Calculated properties

crystal & space group & method & volume [Å³/atom] & lab value \\
\hline
Pr2CoAlO6 & P21/c & DFT-r2SCAN & 10.8 & - \\
CsAuBr2 & C2/c, no. 15 & r2SCAN+rVV10 & 36.3 & - \\
Cs3NiO2(O2) & P-1, no. 2 & r2SCAN+U & 26.4 & - \\
EuMg(CO3)2 & R-3, no. 148 & DFT-r2SCAN & 11.4 & - \\
KLi2SrH6 & Fm-3m & DFT-r2SCAN & 11.5 & - \\
AcPaO4 & C2/c, no. 15 & DFT-r2SCAN & 15.3 & - \\
RaNpO3 & Imma, no. 74 & DFT-PBE & 17.6 & - \\
cubic perovskite cesium calcium chloride & Pm-3m, no. 221 & r2SCAN+rVV10 & 31.0 & - \\
Ba2YMoO6 & C2/m, no. 12 & r2SCAN+U & 14.9 & - \\
antifluorite rubidium telluride & - & DFT-r2SCAN & 52.1 & - \\
GdMgPt & P-62m, no. 189 & DFT-r2SCAN & 21.6 & volume 21.44 Å³/atom (diffraction) \\
KRuN & P4/nmm, no. 129 & r2SCAN+rVV10 & 21.6 & - \\
Zn2AlSbN4 & I-4, no. 82 & r2SCANh & 12.1 & - \\
Ba3Ir4Tl4 & I-43m, no. 217 & DFT-r2SCAN & 26.8 & - \\
LiY2PS2 & P-3m1, no. 164 & r2SCAN+rVV10 & 21.1 & - \\
BiRhTe & P213, no. 198 & DFT-r2SCAN & 23.6 & - \\
Li2CuO5 & Amm2, no. 38 & DFT-PBE & 10.0 & - \\
NaLa2TaO6 & P21/c, no. 14 & DFT-r2SCAN & 13.9 & - \\
ScMgPt2 & Fm-3m, no. 225 & DFT-r2SCAN & 16.6 & - \\
SrB2O4 (strontium metaborate) & C2/c, no. 15 & DFT-r2SCAN & 12.3 & SrB2O4 (Pbcn): volume 12.26 Å³/atom (293 K, diffraction) \\
AgTaO3 (silver tantalate) & R-3c, no. 167 & DFT-r2SCAN & 12.1 & AgTaO3 (R3c): volume 12.10 Å³/atom (diffraction) \\
NpPt2Ge2 & P4/nmm, no. 129 & DFT-r2SCAN & 18.8 & - \\
Ca3NbN3 & Cmcm, no. 63 & DFT-r2SCAN & 17.1 & - \\
Pa2Mo3Si4 & P21/c, no. 14 & DFT-r2SCAN & 17.0 & - \\